{"formula": "ordered Si0.5Sn0.5", "sg": "R-3m", "case": "uniaxial strain ∥ [0001]: -1%", "xc": "MACE-MPA-0 (machine-learned potential)", "mean atomic volume [Å3/atom]": 27}
{"formula": "HgSb2", "sg": "P-3m1", "xc": "DFT (PBEsol)", "mean atomic volume [Å3/atom]": 28}
{"formula": "Ag5H4F", "sg": "R-3m", "xc": "OFR2", "mean atomic volume [Å3/atom]": 11}
{"formula": "TaTi4VC3", "sg": "P3m1", "xc": "PET-OMat-S (machine-learned potential)", "mean atomic volume [Å3/atom]": 13}
{"formula": "BAl2P3", "sg": "Immm", "xc": "DFT (r2SCAN)", "mean atomic volume [Å3/atom]": 14}
{"formula": "ordered Al0.25Ga0.75OF", "sg": "P-6m2", "xc": "DFT (PBEsol)", "mean atomic volume [Å3/atom]": 11}
{"formula": "BeZnHg4Se4Te2", "sg": "Cm", "case": "at 4 GPa", "xc": "DFT (r2SCAN)", "mean atomic volume [Å3/atom]": 26}
{"formula": "SrYAuSTe2", "sg": "Cmcm", "xc": "DFT (PBEsol)", "mean atomic volume [Å3/atom]": 26}
{"formula": "MgIn2Se4", "sg": "I-42m", "case": "+1.6% biaxial strain parallel to (110)", "xc": "WC", "mean atomic volume [Å3/atom]": 28}
{"formula": "Hf3Al2B4", "sg": "R32", "case": "uniaxial strain ∥ [1-100]: -0.8%", "xc": "hybrid DFT (HSE06)", "mean atomic volume [Å3/atom]": 12}
{"formula": "CoSi2", "sg": "I4/mcm", "xc": "vdW-DF3-opt1", "mean atomic volume [Å3/atom]": 12, "measured": "CoSi2 (Fm-3m): volume 12.87 Å³/atom (diffraction)"}
{"formula": "ScCo3B2", "sg": "P6/mmm", "case": "+1% uniaxial strain along [11-20]", "xc": "DFT (PBEsol)", "mean atomic volume [Å3/atom]": 10, "measured": "unstrained ScCo3B2 (P6/mmm): volume 10.23 Å³/atom (diffraction)"}
{"formula": "ordered Cd0.8Hg0.2Se0.4Te0.6", "sg": "Imm2", "xc": "DFT-LDA", "mean atomic volume [Å3/atom]": 31}
{"formula": "Na3BiS4", "sg": "I-43m", "xc": "PET-MAD-S 1.6+D3(BJ) (machine-learned potential)", "mean atomic volume [Å3/atom]": 23}
{"formula": "BaAs2", "sg": "P21/m", "xc": "hybrid DFT (HSE06)", "mean atomic volume [Å3/atom]": 29, "measured": "BaAs2 (Pc): volume 28.99 Å³/atom (diffraction)"}
{"formula": "TiRh2", "sg": "P2/m", "xc": "PET-OMat-S (machine-learned potential)", "mean atomic volume [Å3/atom]": 15}
{"formula": "ordered NaBeAs0.25P0.75", "sg": "I4mm", "xc": "DFT (PBEsol)", "mean atomic volume [Å3/atom]": 16}
{"formula": "Li6AsP", "sg": "P-6m2", "case": "1 + 1 superlattice", "xc": "DFT (r2SCAN)", "mean atomic volume [Å3/atom]": 15}
{"formula": "ordered In0.2Al0.8P0.8Sb0.2", "sg": "R3m", "xc": "r²SCANh", "mean atomic volume [Å3/atom]": 23}
{"formula": "Y4PdZn2Al", "sg": "R-3m", "xc": "r²SCAN+D3(BJ)", "mean atomic volume [Å3/atom]": 22}
{"formula": "Pt2CoNiCu2Al4", "sg": "Cm", "xc": "r²SCAN+rVV10", "mean atomic volume [Å3/atom]": 14}
{"formula": "In4NAs3", "sg": "P3m1", "case": "at 3 GPa", "xc": "MACE-MPA-0 (machine-learned potential)", "mean atomic volume [Å3/atom]": 25}
{"formula": "NiCu3", "sg": "Pm-3m", "xc": "DFT (r2SCAN)", "mean atomic volume [Å3/atom]": 11}
{"formula": "CSi7", "sg": "Cm", "xc": "DFT (PBEsol)", "mean atomic volume [Å3/atom]": 17}